| compound | symmetry | system | theory | remark | result | measured |
|---|---|---|---|---|---|---|
| WNbGeSi3 | P4mm | - | PBE | - | density of states within about 0.2 eV of the Fermi level 0.253 states/eV per atom | - |
| CsCl-type LaIn | Pm-3m | - | PBEsol | - | volume 29.5 Å³/atom | - |
| trigonal ScInAlN3 | P3m1 | +1% uniaxial strain along [0001] | PBEsol | - | elastic constant C33 435.7 GPa; elastic constant C44 104.9 GPa; energy relative to the unstrained cell 1.262 meV/atom; uniaxial stress, positive in tension 4.018 GPa; Poisson's ratio (Hill average) 0.250; longitudinal speed of sound in a polycrystal 7.950 km/s | - |
| face-centered cubic ruthenium | - | - | PBEsol | - | bulk modulus 343 GPa | Ru (P63/mmc): bulk modulus 320.8 GPa (300 K) |
| hexagonal hafnium diboride | - | +3% shear strain between [1-100] and [11-20] | MACE-MPA-0 (machine-learned potential) | - | energy relative to the unstrained cell 6.591 meV/atom; shear stress 7.051 GPa | - |
| vacancy-ordered double perovskite cesium hexachlorostannate | Fm-3m | +1% biaxial strain in the (001) plane | GW (G₀W₀@PBE) | - | theoretical smallest direct gap 5.247 eV | unstrained Cs2SnCl6 (cubic vacancy-ordered perovskite, Fm-3m): optical gap 4.4 eV (powder, optical absorption) |
| rhombohedral tin triphosphide (SnP3) | R-3m | - | WC | - | density of states within about 0.2 eV of the Fermi level 0.233 states/eV per atom | - |
| CdMgSe2 | P3m1 | - | PET-OMAD-S (machine-learned potential) | without LO-TO splitting | highest zone-center phonon 267 cm-1 | - |
| hexagonal LuAuGe | P63mc | +4.5% biaxial strain in the (0001) plane, other dimensions held | PBEsol | doubtful | resistivity from phonons at 300 K (in the basal plane) 52.29 μΩ cm; resistivity from phonons at 300 K (along c) 124.6 μΩ cm; electron-phonon coupling constant λ 0.155; electrons' mean free path at 300 K 13.58 nm | unstrained LuAuGe (P63mc): resistivity 90 μΩ cm (polycrystal, 300 K) |
| cubic rhodium diselenide (RhSe2) | Pa-3 | on the lattice of CoSe2 | PBE | - | density of states within about 0.4 eV of the Fermi level 0.653 states/eV per atom | - |
| cubic perovskite cesium cadmium fluoride | Pm-3m | +2% biaxial strain in the (001) plane | HSE06@PBE | - | theoretical smallest direct gap 6.423 eV | - |
| rhombohedral PtAu | R-3m | - | r2SCAN | - | lowest optical phonon at the zone centre (negative if imaginary) 62.68 cm⁻¹ | - |